Computed values

As measured, GaLi (Fd-3m) has a formation enthalpy of -69 kJ/mol (by direct reaction calorimetry). r²SCAN+rVV10 predicts that cubic GaLi in Fd-3m has a formation energy of -0.36 eV per atom.

r2SCAN meta-GGA gives tetragonal GeNi5Si in P4/mmm a formation energy of -0.32 eV per atom.

r²SCAN+U predicts that triclinic LiO10V4 in P-1 has a formation energy of -2.36 eV per atom.

r2SCAN meta-GGA gives tetragonal Mn2As (dimanganese arsenide) in P4/nmm a formation energy of -0.36 eV per atom.